## CdMnTe2 (cadmium manganese telluride) in Pmm2, no. 25
evGW@r²SCAN results
remark: not the ground state
calculated bandgap: 1.62 eV
experiment: CdMnTe2 (alloy, F-43m): band gap = 2.1 eV (293 K, optical absorption edge)

## AlB4N3P2 in Imm2, no. 44
DFT-r2SCAN results
remark: without LO-TO splitting
maximum zone-center phonon frequency (no LO-TO splitting): 1000 cm^-1

## Pb4CdSnSe6 (lead cadmium tin selenide) in P-3m1, no. 164
N12 results
remark: doubtful: the gap is so narrow that the bands may be inverted
harmonic average of the effective mass of holes over crystal directions: 0.168 m_e

## CdSiF6 in R-3, no. 148, (10-10)-plane biaxial strain: +1%
DFT-HSE06 results
V/N: 13.6 Å^3/atom

## intermetallic SrSn4 in I4/mmm, no. 139
DFT-PBEsol results
elastic stiffness coefficient c33: 60.80 GPa
elastic stiffness coefficient c44: 5.80 GPa
polycrystalline Poisson's ratio ν (Hill average): 0.430
isotropic aggregate V_P: 2.914 km/s
polycrystalline shear wave velocity: 1.024 km/s
elastic-constant Debye temperature T_D: 110.5 K
experiment: SrSn4 (Cmcm): Debye temperature = 170 K (roughly, from the low-temperature heat capacity, on a single crystal)

## intermetallic Ta2WTi in Fm-3m, no. 225
DFT-r2SCAN results
frequency of the lowest Γ-point optical mode (negative values denote imaginary frequencies): 119.2 cm^-1

## intermetallic V2Ga3 in C2/m, no. 12, at the lattice parameters of V2Al3
DFT-r2SCAN results
remark: without LO-TO splitting
maximum zone-center phonon frequency (no LO-TO splitting): 284 cm^-1

## intermetallic MgRhZn in Amm2, no. 38
DFT-HSE06 results
elastic-constant Debye temperature T_D: 386.6 K

## CaTlSbI4Br2 in C2, no. 5
DFT-r2SCAN results
V/N: 42.7 Å^3/atom

## intermetallic TaRu5Al4 in P4/mmm, no. 123
AM05 results
formation enthalpy: -0.62 eV/atom

## tetragonal VIr, +1.8% shear deformation between [110] and [001]
DFT-PBEsol results
electronic DOS in a window of about ±0.2 eV centered on the Fermi energy: 1.083 states/eV per atom
⟨v_F⟩: 4.479 10⁵ m/s
total energy per atom referenced to zero strain: 2.293 meV atom⁻¹
shear stress τ: 3.010 GPa

## MgCdSe2 in P21/m
GW (G0W0 from r²SCAN) results
calculated bandgap: 2.11 eV

## Ti2Pt2PbSi (titanium platinum lead silicide) in R3m, no. 160
DFT-r2SCAN results
conduction-band effective mass: 1.78 m_e

## intermetallic MgHfZn4 in P6/mmm, no. 191
DFT-HSE06 results
remark: doubtful: it includes the strain energy of another functional's geometry
formation enthalpy: -0.20 eV/atom

## intermetallic CrCu5 in P4/mmm, no. 123, at the lattice parameters of CrNi5
DFT-r2SCAN results
electronic DOS in a window of about ±0.2 eV centered on the Fermi energy: 0.488 states/eV per atom

## SrCu2O2 (strontium copper oxide) in I4_1/amd, no. 141, under uniaxial strain of +2% in the [001] direction, other dimensions fixed
r²SCAN+D4 results
frequency of the lowest Γ-point optical mode (negative values denote imaginary frequencies): 57.99 cm^-1
mean high-frequency relative permittivity: 5.501
long-wavelength index of refraction (isotropic average): 2.345
linear birefringence (e-ray index minus o-ray index): -0.085

## ZrPtCuSn in F-43m
MACE-MPA-0 (machine-learned potential) results
formation enthalpy: -0.56 eV/atom

## Ba2Nb2O7 (barium niobium oxide) in C2/m, no. 12
DFT-r2SCAN results
lattice parameter a: 8.001 Å
b-axis lattice constant: 10.50 Å
lattice constant c: 5.454 Å
crystallographic density D_x: 4.233 g/cm^3
mean nearest-neighbour distance: 1.992 Å
lattice angle β of the conventional cell: 101.4 degrees

## Ca2RhGaN (calcium rhodium gallium nitride) in P4/mmm, no. 123
DFT-PBEsol results
formation enthalpy: -0.60 eV/atom

## Ca2Pt2CoNiP4 in C222
PET-OMat-S (machine-learned potential) results
remark: without LO-TO splitting
maximum zone-center phonon frequency (no LO-TO splitting): 381 cm^-1

## CrB-type NiB
DFT (LDA) results
electronic DOS in a window of about ±0.2 eV centered on the Fermi energy: 0.273 states/eV per atom
⟨v_F⟩: 4.646 10⁵ m/s

## CsCuC2 (cesium copper carbide) in P4_2/mmc, no. 131, [110] axis strained uniaxially by +1.5%
DFT-r2SCAN results
lattice parameter a: 4.908 Å
lattice constant c: 9.301 Å
crystallographic density D_x: 3.270 g/cm^3
mean nearest-neighbour distance: 1.938 Å
min. Cs–1NN distance: 3.426 Å
longest center-to-vertex distance in the Cs coordination polyhedron: 3.449 Å
experiment: unstrained CsCuC2 (P42/mmc): a = 4.941 Å (X-ray powder diffraction)

## CsInO2 in R3m
DFT-HSE06 results
calculated smallest direct gap: 3.608 eV

## intermetallic Y2AgCu in P4/mmm, no. 123
DFT-HSE06 results
formation enthalpy: -0.29 eV/atom